1. Ag3ZrF7 [R3m]: GGA-PBEsol computed E_g (direct) 1.385 eV
2. SrAlGeH [No. 156], (10-10) biaxial strain, ε = +2%: GW (G₀W₀@LDA) computed E_g (direct) 1.450 eV
3. C₁₄H₈S₂ [No. 14]: MGGAC computed E_g (direct) 3.047 eV
4. Mg₂BeCd₃Te₆ [No. 156]: HSE06 hybrid DFT computed E_g (direct) 1.972 eV, reciprocal of the direction-averaged inverse hole effective mass 0.349 m0
5. Pt₂Ge₂TeSe [No. 4], [010] axis strained uniaxially by -1%: HSE06 hybrid DFT computed E_g (direct) 1.137 eV, strain energy per atom 1.458 meV/atom, axial stress under uniaxial loading (tensile positive) -2.411 GPa
6. Si2PN3 [P21]: evGW0@r2SCAN computed E_g (direct) 3.553 eV, median of the energy distribution of optical transitions 7.704 eV
7. C₄HN₅ [No. 14], [100] axis strained uniaxially by +0.5%: HSE06+D3(BJ) computed E_g (direct) 5.175 eV
8. Ti4Co3IrBi4 [P-43m]: RS-DDH computed E_g (direct) 0.770 eV, median of the energy distribution of optical transitions 2.775 eV
9. LiSeAsS [No. 8], (100) biaxial strain, ε = -1%: HSE06 hybrid DFT computed E_g (direct) 0.879 eV, median of the energy distribution of optical transitions 1.641 eV
10. Cd₃S₂Te [No. 8], (001) biaxial strain, ε = +3%: GW (G₀W₀@PBEsol) computed E_g (direct) 1.045 eV
11. CTe₂ [No. 60], pressure: 1 GPa: evGW0@r2SCAN computed E_g (direct) 1.609 eV
12. In₂Ga₃P₅ [No. 8], [010] axis strained uniaxially by +1.2%: GLLB-SC computed E_g (direct) 2.072 eV [lab value: Ga0.6In0.4P (alloy, F-43m): optical gap = 1.85 eV (continuous film 3-3.5 nm thick on GaP(111), made by In ion implantation and annealing, optical absorption edge extrapolation)]
13. ScHSSe [No. 36], biaxially strained by +3% in the (010) plane, cell otherwise fixed: HSE06+D3(BJ) computed E_g (direct) 2.532 eV, median of the energy distribution of optical transitions 6.055 eV
14. WMoSSe₃ [No. 6], [010] axis strained uniaxially by +0.8%: PBE0@PBE computed E_g (direct) 2.425 eV
15. SiP₂O₆F₂ [No. 147], (0001) biaxial strain, ε = -1.5%: DFT-LDA computed E_g (direct) 6.890 eV
16. In₃IrO₆ [No. 148]: HSE06 hybrid DFT computed E_g (direct) 1.489 eV
17. C₁₈H₄Cl₄As₄S₄ [No. 2], under uniaxial strain of +3% in the [001] direction, other dimensions fixed: HSE12s+SOC computed E_g (direct) 1.497 eV
18. chalcopyrite AgGaS2 [I-42d], -0.8% biaxial strain in the (100) plane: HSE06 hybrid DFT computed E_g (direct) 2.296 eV, reciprocal of the direction-averaged inverse hole effective mass 0.569 m0, strain energy per atom 0.689 meV/atom, mean in-plane stress σ_∥ (positive = tensile) -0.544 GPa [lab value: unstrained AgGaS2 (I-42d): band gap = 2.7 eV]
19. Pb4Ga4GeS12 [P-421c], +3.6% biaxial strain in the (001) plane: evGW0@PBEsol computed E_g (direct) 3.325 eV [lab value: unstrained Pb4Ga4GeS12 (P-421c): band gap = 2.35 eV (optical spectrum)]
20. Cu2MgCl4 [Aem2]: r2SCAN0 computed E_g (direct) 3.872 eV
21. MgCd₃Zn₂Se₆ [No. 156]: r2SCAN meta-GGA computed E_g (direct) 1.350 eV
22. C₈H₈Fe₂N₈O₄S₂ [No. 2]: HSE12s (remark: doubtful: a label or description may not fit the structure that was computed) computed E_g (direct) 2.945 eV
23. Na₂FeC₅N₆H₄O₃ [No. 58], (001) biaxial strain, ε = -3%: DSH computed E_g (direct) 6.024 eV [lab value: unstrained Na2FeC5N6H4O3 (Pnnm): optical gap = 2.5 eV (single crystal, along c, 100 K, polarized absorption)]
24. ScTaS₄ [No. 10], (100) biaxial strain, ε = +2.4%: rVV10 (remark: doubtful: the gap is so narrow that the bands may be crossed or inverted) computed E_g (direct) 0.145 eV